Calculated properties

Within LDA, 4H-Ag in P63/mmc (-1.5% biaxial strain in the (0001) plane) (remark: doubtful) is found to have an elastic strain energy of 6.184 meV/atom.

Experimentally, Au (Fm-3m) has a longitudinal speed of sound of 3240 m/s, or 3.24 km/s (293 K, hard drawn), a transverse speed of sound of 1200 m/s (293 K, hard-drawn) and a Debye temperature of 162 K (0 K, from elastic constants). Within SevenNet-l3i5 (machine-learned potential), Au (gold) is found to have a longitudinal wave velocity of the polycrystalline aggregate of 2.904 km s⁻¹, an isotropic aggregate V<sub>S</sub> of 0.739 km s⁻¹ and a Debye characteristic temperature from elastic data of 95.60 K.

Within r2SCAN, RuCu in P-6m2 (remark: doubtful) is found to have a ρ(300 K) of 16.6 micro-ohm cm.

Experimentally, FeS2 (Pa-3) has a volume of 13.24 Å³/atom (diffraction). Within PBEsol, pyrite iron disulfide is found to have a V/N of 12.7 Å3/atom.

wurtzite ZnS in P63mc (+1.5% biaxial strain in the (0001) plane, other dimensions held) was studied in LDA, where its elastic strain energy equals 5.199 meV/atom and its avg. in-plane stress (+ = tension) equals 2.864 GPa.

Within PBE, AlBN<sub>2</sub> in #115 ([001], [100] shear strain component = +1.5%) is found to have a calculated direct band gap of 3.163 eV.

Within revTPSS, CaZn2N2 in P-3m1 is found to have a V/N of 12.3 Å3/atom.

Within PET-OMAD-S (machine-learned potential), NaTiS<sub>2</sub> (sodium titanium disulfide) in #166 (remark: without LO-TO splitting) is found to have a top zone-centre optical mode of 385 cm^-1.